AM05 run on ordered In0.5Ga0.5Sb (space group P3m1, trigonal), (11-20) slab, 8.9 Å thick film finished: VBM depth below vacuum = 4.62 eV
DFT-LDA run on zinc-blende SiGe (space group F-43m), (110) surface, 7.9 Å film, hydrogen-capped finished: VBM depth below vacuum = 4.66 eV
HSE06@PBE run on AgTlTe (silver thallium telluride) (space group Pnma, orthorhombic), (010) slab, 7.4 Å thick film finished: VBM depth below vacuum = 5.12 eV
HSE run on RbLi2H3 (rubidium lithium hydride) (space group P-3m1, trigonal), (11-20) slab, 6.7 Å thick film (remark: doubtful: the cells may differ in a second way, such as a distortion that only some of them made, so their differences needn't come from the stated change) finished: VBM depth below vacuum = 4.06 eV
GGA-PBEsol run on GaAl2As3, (100) film, about 10 Å thick ({110} on the underlying cubic axes), with Sb for the outermost As finished: VBM depth below vacuum = 4.70 eV
DFT-LDA run on alpha-SnO, isolated sheet, 3-layer finished: VBM depth below vacuum = 4.58 eV; vs experiment: SnO (P4/nmm): ionisation energy = 4.65 eV (film, p-type, measured in air, photoelectron spectroscopy in air)
GGA-PBEsol run on zinc blende Sn0.5Ge0.5, (110) slab, 8.8 Å thick hydrogen-passivated film finished: VBM depth below vacuum = 4.51 eV
r²SCAN run on Cu2O (space group Pn-3m), (111) surface, 9.7 Å film finished: VBM depth below vacuum = 4.85 eV; vs experiment: ionisation energy = 5.62 eV (cuprite, simple cubic, (111) face, 300 K, photoemission with 6 eV laser light)